First-principles data

| crystal | space group | case | theory | remark | result | lab value |
|---|---|---|---|---|---|---|
| Ti2VSnSe8 | P-3m1 | on the lattice of Hf2VSnSe8 | vdW-DF-cx | - | density of states within about 0.4 eV of the Fermi level 0.452 states/eV per atom; spin polarisation near the Fermi level 39.79 %; largest spin moment on one atom 1.371 μB | - |
| orthorhombic BaPbZr<sub>2</sub>O<sub>6</sub> | Amm2, #38 | - | HSE06@PBE | - | theoretical band gap 5.10 eV | - |
| orthorhombic Pt<sub>3</sub>GeSi | Cmcm, #63 | (001) biaxial strain, ε = -2% | DFT (PBE) | doubtful | density of states within about 0.2 eV of the Fermi level 0.331 states/eV per atom; energy relative to the unstrained cell 6.621 meV/atom | - |
| orthorhombic Nb<sub>5</sub>V<sub>2</sub>C<sub>3</sub>N<sub>4</sub> | Imm2, #44 | (001) biaxial strain, ε = -1.2% | DFT (PBEsol) | - | longest distance from C to its first shell of neighbours 2.192 Å; strain normal to the (001) plane 1.088 % | - |
| Nb2Cr2CN | P4mm | -3% uniaxial strain along [100] | DFT (PBEsol) | - | density of states within about 0.2 eV of the Fermi level 0.391 states/eV per atom; energy relative to the unstrained cell 15.14 meV/atom; uniaxial stress, positive in tension -14.79 GPa | - |
| monoclinic AgCuAl<sub>3</sub> | P2/m, #10 | under uniaxial strain of +0.5% in the [100] direction | DFT (PBEsol) | - | longest distance from Al to its first shell of neighbours 3.012 Å; mean transverse strain -0.138 % | - |
| trigonal CdMnS<sub>2</sub> | P3m1, #156 | - | DFT (PBE) | not the ground state | largest spin moment on one atom 4.238 μB | - |
| Cu3Au-type PtNi<sub>3</sub> | - | - | DFT (PBEsol) | - | lattice constant a 3.599 Å; density 13.22 g/cm³; mean distance to the nearest neighbour 2.545 Å | a = 3.67 Å (cP4) |
| cubic La<sub>4</sub>ZnAs<sub>4</sub>O | P-43m, #215 | (001) biaxial strain, ε = -3% | DFT (PBEsol) | - | density 6.590 g/cm³; mean distance to the nearest neighbour 2.400 Å; shortest distance from La to its first shell of neighbours 2.368 Å; longest distance from La to its first shell of neighbours 2.368 Å; strain normal to the (001) plane 2.594 % | - |
| FePtPdNi | Cmmm | +0.75% biaxial strain in the (001) plane | DFT (PBE) | - | volume 13.8 Å³ per atom | - |
| tetragonal AgNi | P4/mmm, #123 | under uniaxial strain of +1.2% in the [001] direction | DFT (PBEsol) | - | mean transverse strain -0.481 % | - |
| orthorhombic HfTi<sub>2</sub>TaO<sub>8</sub> | Cmmm, #65 | - | CHGNet 0.3.0 (machine-learned potential) | - | lowest optical phonon at the zone centre (negative if imaginary) -42.17 cm⁻¹ | - |
| tetragonal ZrSi<sub>5</sub>N<sub>8</sub> | I-4, #82 | - | GFN1-xTB (tight binding) | - | electron effective mass 4.14 electron masses | - |
| monoclinic Ta<sub>2</sub>NbCrV<sub>2</sub>C<sub>4</sub> | Pm, #6 | - | DFT-LDA | - | theoretical band gap 0.00 eV | - |
| γ′-GaNi<sub>3</sub> | - | - | DFT (PBEsol) | - | elastic constant C12 179.0 GPa; elastic constant C44 129.2 GPa; largest spin moment on one atom 0.283 μB; Poisson's ratio (Hill average) 0.320; longitudinal speed of sound in a polycrystal 5.929 km/s; transverse speed of sound in a polycrystal 3.049 km/s | C12 123.2 GPa (rectangular parallelepiped resonance), C44 107.5 GPa (rectangular parallelepiped resonance) |
| orthorhombic MgZn<sub>2</sub>Se<sub>3</sub> | Imm2, #44 | - | GLLB-SC | - | hole mass (harmonic mean over directions) 0.381 m_e | - |
| cubic NaO<sub>3</sub>I | P2<sub>1</sub>3, #198 | - | DFT (r2SCAN) | - | theoretical smallest direct gap 4.204 eV | - |
| hexagonal diamond (carbon) | - | (0001) biaxial strain, ε = +1.6% | GW (G₀W₀@PBE) | - | theoretical smallest direct gap 6.379 eV | unstrained C (diamond, Fd-3m): smallest direct gap 7.35 eV |
| orthorhombic HfTiSi<sub>2</sub>O<sub>8</sub> | Pmmm, #47 | - | DFT (r2SCAN) | - | lattice constant a 2.887 Å; lattice constant b 6.313 Å; lattice constant c 6.403 Å; density 5.841 g/cm³; mean distance to the nearest neighbour 1.850 Å; shortest distance from Ti to its first shell of neighbours 1.883 Å | - |
| hexagonal Ca<sub>3</sub>SSe<sub>2</sub> | P-6m2, #187 | - | PET-OMat-S+D3(BJ) (machine-learned potential) | - | volume 24.6 Å³ per atom | - |
| orthorhombic boron nitride (BN) | Fmm2, #42 | +1.5% biaxial strain in (010), no Poisson relaxation | DFT (PBE) | - | theoretical smallest direct gap 4.384 eV | BN (hexagonal (h-BN), P63/mmc): smallest direct gap 6.4 eV (film, 300 K, photocurrent spectroscopy) |
| cubic Na<sub>3</sub>Hg | Fm-3m, #225 | - | DFT (PBEsol) | - | lowest optical phonon at the zone centre (negative if imaginary) 63.37 cm⁻¹ | - |
| monoclinic Ga<sub>3</sub>AlP<sub>4</sub> | Cm, #8 | (010) biaxial strain, ε = -2% | DFT (PBEsol) | - | volume 19.6 Å³ per atom | - |
| h-TiAl<sub>2</sub> | - | ε = +2.4% along [100], all other strain components zero | r2SCAN+rVV10 | - | density of states within about 0.2 eV of the Fermi level 0.428 states/eV per atom | - |